Calculated properties

| formula | space group | system | method | result | lab value |
|---|---|---|---|---|---|
| ordered Rb₀.₅Li₀.₅SbO₃ | P3̄1m, No. 162 | - | r2SCAN+rVV10 | density 4.55 g/cm³; energy above competing phases 3 meV/atom | - |
| SnS₄ | P1̄, No. 2 | - | r2SCAN+rVV10 | energy of formation -0.29 eV/atom | - |
| D024 HfPt3 | P63/mmc | no spin | PBE | energy of formation -1.07 eV/atom | HfPt3 (P63/mmc): formation enthalpy -513 kJ/mol (298 K) |
| kagome Fe3Sn2 | R-3m | - | r2SCAN | net moment 1.46 μB/atom | net moment 1.26 μB/atom (roughly, at 5 K, by magnetometry, on a single crystal) |
| Ba₄P₂Te | R3̄m, No. 166 | - | HSE06 | computed band gap 1.92 eV | - |
| Rb₂Fe₃Te₄ | Ibam, No. 72 | - | r2SCAN+rVV10 | computed band gap 0.47 eV | - |
| Ba₂Mn₂BiSb₃ | Imm2, No. 44 | - | r2SCAN+rVV10 | density 6.40 g/cm³; cohesive energy 3.59 eV/atom | - |
| SrP₂N₄ | Imm2, No. 44 | - | r2SCAN | density 3.90 g/cm³; cohesive energy 4.99 eV/atom | - |
| AgMg2F7 | P-1 | - | HSE06 | computed least direct gap 3.58 eV | - |
| Tl₂HgTe₂ | Fdd2, No. 43 | - | PET-MAD, harmonic (on a structure that the potential relaxed and DFT didn't) | lowest optical phonon at Γ (negative if imaginary) by a learned potential 19 cm⁻¹; highest phonon at Γ without the LO shift by a learned potential 134 cm⁻¹; lowest phonon among the waves that double the cell (negative if imaginary) by a learned potential 6 cm⁻¹; most imaginary phonon (negative, or 0 if there is none) by a learned potential -8 cm⁻¹; top of the phonon spectrum by a learned potential 136 cm⁻¹ | - |
| Ta4RhB4 | C2/m | - | PBE | density 13.71 g/cm³; energy above competing phases 37 meV/atom; cohesive energy 7.77 eV/atom; states at Fermi level 0.30 per eV per atom | - |
| TlNi2Se2 | I4/mmm | - | r2SCAN+rVV10 | shear modulus 23 GPa; Young's modulus 61 GPa | - |